{"compound": "ZrTe2", "space_group": "No. 164", "system": "2D sheet, 2 monolayers", "method": "LDA", "vacuum work function [eV]": 5.14}
{"compound": "Mo2SSe3", "space_group": "No. 10", "system": "2D sheet, 2 monolayers", "method": "PBE+D3(BJ)", "IP [eV]": 4.82}
{"compound": "In9MgLa2", "space_group": "No. 164", "method": "r2SCAN", "electronic DOS in a window of about ±0.4 eV centered on the Fermi energy [states/eV per atom]": 0.459, "highest zone-center phonon frequency of the computed cell [1/cm]": 154.0, "mixing energy relative to LaIn3 and MgIn3 in the Pm-3m structure [meV per atom]": 30.59}
{"compound": "AgInSe2", "space_group": "P4/nmm", "system": "(100) surface, 5.9 Å film", "method": "PBEsol", "avg. NN distance rNN [angstrom]": 2.666, "separation of the film's two opposite outermost atomic planes [angstrom]": 4.076, "closest atom–atom distance [angstrom]": 2.570}
{"compound": "MnP-type PtSi(100)", "system": "d_slab = 11.3 Å", "method": "optB88-vdW", "remark": "doubtful: it includes the strain energy of another functional's geometry", "surface formation energy [J/m2]": 1.58}
{"compound": "Al7Co", "space_group": "No. 2", "system": "Mn(Co) center, sublattice concentration 1/4", "method": "PBEsol", "ΔE_sub [eV]": 0.43}
{"compound": "hcp Pb(0001)", "system": "d_slab = 17.5 Å", "method": "EAM (force field)", "surface formation energy [J/m2]": 0.35, "measured": "Pb (Fm-3m): mean surface energy = 0.56 J/m² (generally measured just below melting point)"}
{"compound": "NbWAl10", "space_group": "P312", "system": "Cd substituting for Al (site 1 of 5), 2.5% Cd", "method": "PBE", "remark": "doubtful", "electronic DOS in a window of about ±0.4 eV centered on the Fermi energy [states/eV per atom]": 0.346}
{"compound": "ZrSiSe(100)", "space_group": "No. 129", "system": "d_slab = 9.0 Å", "method": "r2SCAN", "surface formation energy [J/m2]": 1.69}
{"compound": "2H beta-GaSe", "system": "Si(Ga) center, sublattice concentration 1/16", "method": "PBE+D3(BJ)", "remark": "doubtful", "ΔE_sub [eV]": 1.60}
{"compound": "Se", "space_group": "P3121", "system": "neutral H interstitial, under -1% of biaxial strain in the (0001) plane, 27-atom cell, from the pure elements", "method": "PBE", "remark": "doubtful: it includes the strain energy of another functional's geometry", "E_f [eV]": 0.92}
{"compound": "Sn3TiS4Te4", "space_group": "No. 12", "method": "r2SCAN", "lattice parameter along the a axis [angstrom]": 12.83, "lattice constant b [angstrom]": 8.564, "lattice parameter c [angstrom]": 7.312, "D_calc [g/cm3]": 5.169, "avg. NN distance rNN [angstrom]": 2.646, "β (conventional cell) [°]": 123.5}
{"compound": "α-cristobalite GeO2", "space_group": "P41212", "system": "(001) surface, 9.0 Å film", "method": "PBE+D3(BJ)", "theoretical Eg [eV]": 2.27, "measured": "bulk GeO2 (rutile, P42/mnm): band gap = 4.68 eV"}
{"compound": "Al2Ga3Sb5", "space_group": "No. 8", "system": "V(Ga)^0 center (site 2 of 3), 30-site supercell", "method": "PBEsol+D3(BJ)", "maximum spin magnetic moment on a single atom [Bohr magnetons]": 0.069}
{"compound": "CdMgTe2", "space_group": "No. 160", "system": "Sb(Mg) center, -2% equibiaxial strain in (0001) ∥ cubic {111}, replacing 1 in every 7", "method": "PBEsol", "remark": "doubtful", "ΔE_sub [eV]": 3.32}
{"compound": "MnP-type NiSi(100)", "system": "d_slab = 10.2 Å", "method": "PBE+D2", "electronic DOS in a window of about ±0.2 eV centered on the Fermi energy [states/eV per atom]": 0.432}
{"compound": "A7 Sb(0001)", "system": "d_slab = 7.4 Å", "method": "PBEsol", "electronic DOS in a window of about ±0.2 eV centered on the Fermi energy [states/eV per atom]": 0.122}
{"compound": "Mg4I5Br3", "space_group": "No. 8", "system": "2D sheet, 1-layer", "method": "HSE06@PBE", "theoretical Eg [eV]": 4.72}
{"compound": "D03 Fe3Cr", "method": "PET-OMat-S (machine-learned potential)", "mixing energy relative to Cr and Fe in the Im-3m structure [meV per atom]": 35.62}
{"compound": "Zn3MgO4", "space_group": "No. 8", "method": "r2SCAN", "theoretical maximum gap around the Fermi energy [eV]": 1.736, "theoretical HOMO-LUMO gap [eV]": 1.736, "measured": "Mg0.25Zn0.75O (alloy, wurtzite, P63mc): band gap = 3.8 eV (film, 300 K, optical absorption)"}
{"compound": "BiSbSeS2", "space_group": "No. 160", "method": "PET-OMat-S+D3(BJ) (machine-learned potential)", "bulk modulus K [GPa]": 35}
{"compound": "Al3P2As", "space_group": "No. 8", "method": "GW (G₀W₀@PBE)", "theoretical Eg [eV]": 2.53}
{"compound": "Sn3Se4S2", "space_group": "No. 2", "system": "2D sheet, 1-layer", "method": "PBE+D3(BJ)", "conduction band minimum below the vacuum level [eV]": 5.16}
{"compound": "CuAu-ordered InGaSb2", "space_group": "P-4m2", "method": "LDA", "highest zone-center phonon frequency of the computed cell [1/cm]": 205.0, "mixing energy relative to InSb and GaSb in the F-43m structure [meV per atom]": 15.48}